pyrochlore lutetium hafnate (Fd-3m)
functional: PBEsol
Hill-averaged shear modulus G_H: 97.70 GPa
VRH-averaged elastic modulus E: 248.7 GPa
elastic stiffness coefficient c11: 331.6 GPa
elastic stiffness coefficient c12: 107.7 GPa
elastic stiffness coefficient c44: 89.23 GPa
ν_VRH: 0.273

YGa2AlAs4 (Pm)
functional: MACE-MPA-0 (machine-learned potential)
Hill-averaged shear modulus G_H: 8.13 GPa
VRH-averaged elastic modulus E: 23.27 GPa

NbMo2CN2 (P-6m2)
functional: PET-OMAD-S (machine-learned potential)
Hill-averaged shear modulus G_H: 191.7 GPa
VRH-averaged elastic modulus E: 481.2 GPa
elastic stiffness coefficient c11: 542.3 GPa
elastic stiffness coefficient c12: 191.8 GPa
elastic stiffness coefficient c13: 200.7 GPa
elastic stiffness coefficient c33: 696.6 GPa

rock-salt indium nitride, in the unit cell of ScN
functional: MACE-MPA-0 (machine-learned potential)
Hill-averaged shear modulus G_H: 139.1 GPa
VRH-averaged elastic modulus E: 364.6 GPa
elastic stiffness coefficient c11: 524.5 GPa
elastic stiffness coefficient c12: 218.9 GPa
elastic stiffness coefficient c44: 130.7 GPa
ν_VRH: 0.311

Mo5Cr2 (Fmmm)
functional: MACE-MPA-0 (machine-learned potential)
Hill-averaged shear modulus G_H: 119.6 GPa
VRH-averaged elastic modulus E: 316.7 GPa

CuAu-I-type GaSb0.5As0.5
functional: PBE
Hill-averaged shear modulus G_H: 32.57 GPa
VRH-averaged elastic modulus E: 80.63 GPa
elastic stiffness coefficient c11: 98.69 GPa
elastic stiffness coefficient c12: 19.40 GPa
elastic stiffness coefficient c13: 35.56 GPa
elastic stiffness coefficient c33: 82.95 GPa

TaNbTiN3 (Amm2)
functional: SevenNet-0 (machine-learned potential)
Hill-averaged shear modulus G_H: 146.0 GPa
VRH-averaged elastic modulus E: 378.9 GPa
ν_VRH: 0.298
polycrystalline longitudinal elastic wave velocity v_l: 7.349 km/s
polycrystalline transverse sound velocity: 3.943 km/s
Debye temperature (elastic): 594.5 K
experimental value: TaNbTiN3 (alloy, Fm-3m): Debye temperature 673 K (calorimetric, T^3 term of low-temperature heat capacity)

Sr2ZrSnO6 (Fm-3m)
functional: PBEsol
Hill-averaged shear modulus G_H: 91.82 GPa
VRH-averaged elastic modulus E: 231.7 GPa
elastic stiffness coefficient c11: 319.5 GPa
elastic stiffness coefficient c12: 83.60 GPa
elastic stiffness coefficient c44: 77.60 GPa

PtCu3Sn4 (P2/m)
functional: PET-OMAD-S (machine-learned potential)
Hill-averaged shear modulus G_H: 35.90 GPa
VRH-averaged elastic modulus E: 95.68 GPa
ν_VRH: 0.333
polycrystalline longitudinal elastic wave velocity v_l: 3.879 km/s
polycrystalline transverse sound velocity: 1.942 km/s
Debye temperature (elastic): 244.1 K

HGaO2 (Pmn21), in the unit cell of HAlO2
functional: PBE
Hill-averaged shear modulus G_H: 122.3 GPa
VRH-averaged elastic modulus E: 314.2 GPa
ν_VRH: 0.284
polycrystalline longitudinal elastic wave velocity v_l: 8.329 km/s
polycrystalline transverse sound velocity: 4.572 km/s

Ga5AlAs6 (Cm)
functional: GFN1-xTB (tight binding)
Hill-averaged shear modulus G_H: 29.20 GPa
VRH-averaged elastic modulus E: 74.13 GPa
ν_VRH: 0.270
hardness (Vickers, empirical estimate): 4.408 GPa
polycrystalline longitudinal elastic wave velocity v_l: 4.376 km/s
polycrystalline transverse sound velocity: 2.458 km/s

ordered Al0.4Sc0.6N (Immm)
functional: PET-OMAD-S (machine-learned potential)
Hill-averaged shear modulus G_H: 151.3 GPa
VRH-averaged elastic modulus E: 368.4 GPa

ordered ZnS0.375Se0.375Te0.25 (P3m1)
functional: PET-OMat-S (machine-learned potential)
Hill-averaged shear modulus G_H: 25.46 GPa
VRH-averaged elastic modulus E: 66.14 GPa
elastic stiffness coefficient c11: 92.13 GPa
elastic stiffness coefficient c12: 40.64 GPa
elastic stiffness coefficient c13: 29.87 GPa
elastic stiffness coefficient c33: 107.9 GPa

ordered Ca0.5Sr0.5HfO3 (P4/mmm)
functional: SevenNet-0 (machine-learned potential)
Hill-averaged shear modulus G_H: 90.16 GPa
VRH-averaged elastic modulus E: 229.3 GPa
elastic stiffness coefficient c11: 341.8 GPa
elastic stiffness coefficient c12: 82.05 GPa
elastic stiffness coefficient c13: 79.78 GPa
elastic stiffness coefficient c33: 338.4 GPa

RuCo4Si10 (C2/m)
functional: PET-OMat-S (machine-learned potential)
Hill-averaged shear modulus G_H: 60.98 GPa
VRH-averaged elastic modulus E: 162.0 GPa
ν_VRH: 0.328
polycrystalline longitudinal elastic wave velocity v_l: 6.783 km/s
polycrystalline transverse sound velocity: 3.432 km/s
Debye temperature (elastic): 484.6 K

wurtzite cadmium sulfide (P63mc)
functional: MACE-MPA-0 (machine-learned potential)
Hill-averaged shear modulus G_H: 14.74 GPa
VRH-averaged elastic modulus E: 40.33 GPa
elastic stiffness coefficient c11: 70.67 GPa
elastic stiffness coefficient c12: 44.94 GPa
elastic stiffness coefficient c13: 35.31 GPa
elastic stiffness coefficient c33: 87.73 GPa
experimental value: shear modulus 15 GPa (hexagonal, polycrystal, 293 K), Young's modulus 42 GPa (hexagonal, 293 K, polycrystal average from single-crystal data), C11 90.7 GPa, C12 50.4 GPa (single crystal, 298 K), C13 51 GPa, C33 93.97 GPa (quoted from Bolef et al.)

TiRuIrAl (P4mm)
functional: PBE
Hill-averaged shear modulus G_H: 95.52 GPa
VRH-averaged elastic modulus E: 250.1 GPa
elastic stiffness coefficient c11: 295.2 GPa
elastic stiffness coefficient c12: 212.2 GPa
elastic stiffness coefficient c13: 137.3 GPa
elastic stiffness coefficient c33: 403.8 GPa

CaBeO4 (P21/c)
functional: MACE-MPA-0+D3(BJ) (machine-learned potential)
Hill-averaged shear modulus G_H: 48.71 GPa
VRH-averaged elastic modulus E: 128.4 GPa
max. Γ phonon freq. (computed cell): 758.9 cm^-1
ν_VRH: 0.318
polycrystalline longitudinal elastic wave velocity v_l: 7.505 km/s
polycrystalline transverse sound velocity: 3.874 km/s

ordered Zn0.5Hg0.5S0.5Te0.5 (R3m)
functional: MACE-MPA-0 (machine-learned potential)
Hill-averaged shear modulus G_H: 17.11 GPa
VRH-averaged elastic modulus E: 45.57 GPa
elastic stiffness coefficient c11: 72.62 GPa
elastic stiffness coefficient c12: 33.24 GPa
elastic stiffness coefficient c13: 27.67 GPa
elastic stiffness coefficient c33: 84.75 GPa

TaVN2 (Pmm2)
functional: PBE
Hill-averaged shear modulus G_H: 236.2 GPa
VRH-averaged elastic modulus E: 568.8 GPa
ν_VRH: 0.204
polycrystalline longitudinal elastic wave velocity v_l: 7.628 km/s
polycrystalline transverse sound velocity: 4.649 km/s
Debye temperature (elastic): 712.6 K

Hg6SSe2Te3 (P3m1)
functional: PBEsol
Hill-averaged shear modulus G_H: 13.90 GPa
VRH-averaged elastic modulus E: 37.90 GPa
elastic stiffness coefficient c11: 69.36 GPa
elastic stiffness coefficient c12: 36.23 GPa
elastic stiffness coefficient c13: 32.26 GPa
elastic stiffness coefficient c33: 76.36 GPa

SiGe (P3m1)
functional: SevenNet-0 (machine-learned potential)
Hill-averaged shear modulus G_H: 31.46 GPa
VRH-averaged elastic modulus E: 82.21 GPa
elastic stiffness coefficient c11: 111.2 GPa
elastic stiffness coefficient c12: 49.54 GPa
elastic stiffness coefficient c13: 46.26 GPa
elastic stiffness coefficient c33: 131.6 GPa

In2GeSnO7 (Cm)
functional: MACE-MPA-0 (machine-learned potential)
Hill-averaged shear modulus G_H: 41.17 GPa
VRH-averaged elastic modulus E: 108.4 GPa
ν_VRH: 0.316
polycrystalline longitudinal elastic wave velocity v_l: 5.222 km/s
polycrystalline transverse sound velocity: 2.708 km/s
Debye temperature (elastic): 371.5 K

ZnSiO3 (R3c)
functional: rigid-ion Morse (force field)
Hill-averaged shear modulus G_H: 74.81 GPa
VRH-averaged elastic modulus E: 198.3 GPa
elastic stiffness coefficient c11: 406.2 GPa
elastic stiffness coefficient c12: 166.6 GPa
elastic stiffness coefficient c13: 73.13 GPa
elastic stiffness coefficient c33: 308.9 GPa

BaGeO2S (P4/mmm)
functional: MACE-MPA-0 (machine-learned potential)
Hill-averaged shear modulus G_H: 54.10 GPa
VRH-averaged elastic modulus E: 136.8 GPa
elastic stiffness coefficient c11: 150.8 GPa
elastic stiffness coefficient c12: 107.8 GPa
elastic stiffness coefficient c13: 45.38 GPa
elastic stiffness coefficient c33: 175.3 GPa

ordered Sc0.5In0.5N (Pmn21)
functional: MACE-MPA-0 (machine-learned potential)
Hill-averaged shear modulus G_H: 43.43 GPa
VRH-averaged elastic modulus E: 116.4 GPa
ν_VRH: 0.340
polycrystalline longitudinal elastic wave velocity v_l: 5.955 km/s
polycrystalline transverse sound velocity: 2.931 km/s
Debye temperature (elastic): 393.6 K

B4PN3 (P-43m)
functional: PBE+D3(BJ)
Hill-averaged shear modulus G_H: 272.2 GPa
VRH-averaged elastic modulus E: 617.2 GPa
elastic stiffness coefficient c11: 578.7 GPa
elastic stiffness coefficient c12: 132.1 GPa
elastic stiffness coefficient c44: 310.6 GPa

PtPdCo2 (C2/m)
functional: MACE-MPA-0 (machine-learned potential)
Hill-averaged shear modulus G_H: 92.76 GPa
VRH-averaged elastic modulus E: 240.0 GPa
ν_VRH: 0.294
polycrystalline longitudinal elastic wave velocity v_l: 4.983 km/s
polycrystalline transverse sound velocity: 2.693 km/s
Debye temperature (elastic): 374.8 K

LaBiFe2O6 (R3)
functional: PET-OMat-S+D3(BJ) (machine-learned potential)
Hill-averaged shear modulus G_H: 67.91 GPa
VRH-averaged elastic modulus E: 174.3 GPa
elastic stiffness coefficient c11: 257.9 GPa
elastic stiffness coefficient c12: 124.7 GPa
elastic stiffness coefficient c13: 71.45 GPa
elastic stiffness coefficient c33: 189.2 GPa

c-hafnium oxide
functional: PBE
Hill-averaged shear modulus G_H: 121.5 GPa
VRH-averaged elastic modulus E: 314.4 GPa
elastic stiffness coefficient c11: 585.5 GPa
elastic stiffness coefficient c12: 89.35 GPa
elastic stiffness coefficient c44: 71.98 GPa
experimental value: HfO2 (P21/c): shear modulus 109.2 GPa (powder, sonic resonance at room temperature); HfO2 (monoclinic, P21/c): Young's modulus 240 GPa (298 K)

periclase (magnesium oxide)
functional: PBEsol
Hill-averaged shear modulus G_H: 126.1 GPa
VRH-averaged elastic modulus E: 299.2 GPa
elastic stiffness coefficient c11: 297.4 GPa
elastic stiffness coefficient c12: 90.04 GPa
elastic stiffness coefficient c44: 143.7 GPa
experimental value: shear modulus 129 GPa (treated as isotropic solid), Young's modulus 300 GPa (cubic, polycrystal, 293 K), C11 289.2 GPa (rock-salt, single crystal, 293 K), C12 95.36 GPa, C44 155.8 GPa (single crystal, 300 K)

Ta2NbWSe8 (P-1)
functional: PET-MAD-S 1.6 (machine-learned potential)
Hill-averaged shear modulus G_H: 58.38 GPa
VRH-averaged elastic modulus E: 137.4 GPa